{"formula": "tetragonal InGaAl₂N₄", "sg": "I4̄2m, #121", "case": "(001)-plane biaxial strain: -2.4%", "xc": "r²SCAN", "calculated energy gap [eV]": 2.45}
{"formula": "Al3AsSb2", "sg": "I-4m2", "case": "+3% uniaxial strain along [001], other dimensions held", "xc": "HSE", "calculated energy gap [eV]": 1.52}
{"formula": "tetragonal BaHfN₂", "sg": "P4/nmm, #129", "observed": "band gap = 2.17 eV (polycrystal, optical absorption edge)", "xc": "r²SCAN", "calculated energy gap [eV]": 1.67}
{"formula": "monoclinic BaInGe", "sg": "C2/m, #12", "xc": "HSE", "calculated energy gap [eV]": 0.00}
{"formula": "trigonal Cu₂InSb₂", "sg": "P3̄m1, #164", "xc": "OFR2", "calculated energy gap [eV]": 0.00}
{"formula": "trigonal TiSnS₄", "sg": "P3m1, #156", "case": "-3% biaxial strain in (0001), no Poisson relaxation", "xc": "LDA", "remark": "doubtful: the gap is so narrow that the bands may be crossed or inverted", "calculated energy gap [eV]": 0.05}
{"formula": "cubic Mg₂FeH₆ (magnesium iron hydride)", "sg": "Fm3̄m, #225", "case": "at 10 GPa", "xc": "GGA-PBEsol", "calculated energy gap [eV]": 1.84}
{"formula": "cubic VFeSb", "sg": "F4̄3m, #216", "xc": "GW (G0W0 from PBEsol)", "calculated energy gap [eV]": 0.45}
{"formula": "tetragonal BeZn₃S₄", "sg": "I4̄2m, #121", "xc": "TASK", "calculated energy gap [eV]": 4.49}
{"formula": "post-perovskite calcium stannate", "observed": "CaSnO3 (orthorhombic perovskite, Pnma): band gap = 4.4 eV", "xc": "DD-PBE0", "calculated energy gap [eV]": 5.18}
{"formula": "monoclinic S (sulfur)", "sg": "C2/m, #12", "observed": "S (Fddd): band gap = 2.65 eV (direct)", "xc": "HSE06+D3(BJ)", "calculated energy gap [eV]": 1.44}
{"formula": "tetragonal Cd₅STe₄", "sg": "I4̄, #82", "case": "applied [001]–[110] shear of +1.12%", "xc": "AM05", "calculated energy gap [eV]": 0.80}